Computed values

Q: What does r2SCAN give for NaBaFe2O6 (Fm-3m, cubic)?
A: The average volume per atom is 11.3 Å^3/atom.

Q: What does PBE give for double perovskite Ba2ScTaO6 (Fm-3m, cubic)?
A: The average volume per atom is 14.2 Å^3/atom.

Q: What does r2SCAN give for Li3Mn2GeAs (P4mm, tetragonal)?
A: The average volume per atom is 16.1 Å^3/atom.

Task: estimate the r2SCAN result for Ca2Zn2SnN4 (R-3m).
Answer: average volume per atom 12.6 Å^3/atom

Task: estimate the r²SCANh result for NaLi3TiO4 (P-43m, cubic).
Answer: average volume per atom 13.3 Å^3/atom

Q: What does r²SCAN+U give for RbLaV2O6 (P4/mmm, tetragonal)?
A: The average volume per atom is 15.2 Å^3/atom.

Q: What does r²SCAN+D4 give for P3O2F11 (P1) (no spin)?
A: The average volume per atom is 14.8 Å^3/atom.

Task: estimate the r2SCAN result for EuIrCu (Imma, orthorhombic).
Answer: average volume per atom 17.7 Å^3/atom

Experimentally, LiCdBO3 (P-1) has a volume of 10.99 Å³/atom (diffraction).
Task: estimate the PBE result for lithium cadmium borate (P-1, triclinic).
Answer: average volume per atom 11.5 Å^3/atom

Measurements on HgTe (F-43m) find a volume of 33.70 Å³/atom (diffraction).
Q: What does r2SCAN give for mercury telluride (C2/c, monoclinic)?
A: The average volume per atom is 33.5 Å^3/atom.

Q: What does PBE give for La7Pt8Bi3 (P6/mmm, hexagonal)?
A: The average volume per atom is 25.4 Å^3/atom.

As measured, WO2 (P21/c) has a volume of 11.09 Å³/atom (diffraction).
Q: What does PBE give for rutile WO2 (P42/mnm) (no spin)?
A: The average volume per atom is 11.2 Å^3/atom.

Task: estimate the r2SCAN result for Ca2FeIrO6 double perovskite.
Answer: average volume per atom 11.2 Å^3/atom

Q: What does r2SCAN give for lithium rhodate(IV) (C2/m, monoclinic)?
A: The average volume per atom is 8.8 Å^3/atom.

Q: What does r²SCAN+U give for CuMnF4 (P2/c, monoclinic)?
A: The average volume per atom is 12.0 Å^3/atom.

Task: estimate the r2SCAN result for Na5(O2)3 (I-4m2, tetragonal).
Answer: average volume per atom 12.7 Å^3/atom